First-principles data

HSE06@PBE run on BiSb₃Se₂Te₄, freestanding sheet, -0.5% in-plane biaxial strain finished: theoretical minimum direct band gap = 1.361 eV
DFT (PBE) run on ScNbH₂ in Pmmm finished: DOS within ~0.2 eV of E_F = 0.463 states/eV per atom
DFT (PBEsol) run on BaSnNCl in R3m finished: density = 5.275 g/cm^3, average nearest-neighbor distance = 2.702 Å, unit cell dimension a = 3.800 Å, unit-cell parameter c = 23.06 Å, average of the 6 shortest interatomic distances from the Ba site = 2.890 Å
PET-OMat-S (machine-learned potential) run on Ti₅MoC₆ in C2/m finished: heat of formation = -0.78 eV atom⁻¹
PET-OMat-S (machine-learned potential) run on Mg4VN4 in P-43m finished: heat of formation = -0.39 eV atom⁻¹
DFT (PBE) run on ordered Na₀.₅Li₀.₅FeO₂ in P2/m finished: magnetization M = 0.75 Bohr magnetons per atom
DFT (PBEsol) run on Ba₂ZrSnO₆ in P4/mmm, uniaxial [001] strain of +1.5% finished: average strain perpendicular to the loading direction = -0.324 %
DFT (PBEsol) run on Al₂Cu in P3̄m1 finished: unit cell dimension a = 2.848 Å, unit-cell parameter c = 6.167 Å, density = 4.505 g/cm^3, average nearest-neighbor distance = 2.549 Å, minimum first-shell coordination distance d_min of Cu = 2.549 Å, longest Cu–X distance (X = first-shell neighbor) = 2.848 Å; vs expt.: Al2Cu (khatyrkite, I4/mcm): density 4.42 g/cm³ (calculated from X-ray cell, natural crystal with minor Zn)
DFT-LDA run on fcc Ni, alternating spin-up and spin-down (001) planes (remark: doubtful: the average over energy may be far from the value at the Fermi level itself, and can even change the other way) finished: DOS within ~0.4 eV of E_F = 2.121 states/eV per atom
DFT (PBE) run on V₇Ni₆B₈ in P6/m finished: atomic volume = 9.4 Å^3/atom
PBE0@PBE run on WSSe in P6̄m2 finished: theoretical electronic band gap = 1.51 eV; vs expt.: WSSe (P3m1): optical gap 1.89 eV (film, 1 layer, 4 K, reflectance contrast and photoluminescence)
r2SCAN meta-GGA run on ordered Ge₀.₂₅Si₀.₇₅O₂ in P2/m finished: harmonic average of the effective mass of holes over crystal directions = 1.262 m_0, shear modulus (VRH average) = 202.5 GPa, aggregate Young's modulus Y (VRH) = 494.7 GPa, ν (Hill average) = 0.221, speed of sound (longitudinal, polycrystalline) = 10.82 km s⁻¹
HSEsol run on Ba₂Mn₂Sb₂O in P6₃/mmc, keeping the Ba₂Mn₂Bi₂O lattice finished: magnetization M = 1.43 Bohr magnetons per atom
PBE+D3(BJ) run on MoSeTe in R3m, +3% shear, axes [11̄00] and [0001] (remark: without LO-TO splitting) finished: top zone-centre optical mode = 318 cm^-1
PBE+rVV10L run on In₂NTe in R3̄m finished: DOS within ~0.2 eV of E_F = 0.389 states/eV per atom, average v_F = 6.993 10⁵ m/s
DFT (PBE) run on Mg₂Cd₂Zn₃O₇ in R3m, ε_biax = +2.4% in the (0001) plane finished: unit cell dimension a = 3.429 Å, unit-cell parameter c = 57.66 Å, density = 4.935 g/cm^3, average nearest-neighbor distance = 2.026 Å, minimum first-shell coordination distance d_min of Zn = 1.977 Å, longest Zn–X distance (X = first-shell neighbor) = 2.071 Å